| Formula | Symmetry | Method | Atomic volume [Å3/atom] | lab value |
|---|---|---|---|---|
| Cd1 In1 | I41md | DFT (PBEsol) | 24 | - |
| Al5 B6 Co1 O18 | P-1 | DFT (r2SCAN) | 8 | - |
| Ga1 Li1 O2 | Cm | hybrid DFT (HSE06) | 11 | Ga1 Li1 O2 (Pna21): volume = 10.75 Å³/atom (diffraction) |
| LiInSb2 | P-421m | DFT (r2SCAN) | 27 | - |
| As1 K1 Zn1 | P63/mmc | hybrid DFT (HSE06) | 27 | volume = 26.43 Å³/atom (diffraction) |
| Al1 Au1 Ti1 | P63/mmc | DFT (r2SCAN) | 16 | - |
| In2PS | P4/mmm | DFT (r2SCAN) | 21 | - |
| ordered W0.5Mo0.5O3 | P4/nmm | r2SCAN+U | 14 | - |
| Mo2 O8 Th1 | P-3m1 | DFT (r2SCAN) | 17 | Mo2 O8 Th1 (Pbca): volume = 16.53 Å³/atom (diffraction) |
| Ca2 F2 Te4 Y3 | P-3m1 | r2SCAN+rVV10 | 25 | - |
| Zn3TeSe2 | Cc | r2SCAN+rVV10 | 24 | - |
| Mg1 N3 V2 | P63/mmc | DFT (r2SCAN) | 9 | - |
| Be1 Te2 Zn1 | P-4m2 | DFT (r2SCAN) | 26 | - |
| SrMg3Ag2 | P6/mmm | DFT (r2SCAN) | 24 | - |
| C3 Mg1 N10 Si4 | P2 | PBE0 | 13 | - |
| Al1 Be1 Ni2 | Fm-3m | DFT (r2SCAN) | 10 | - |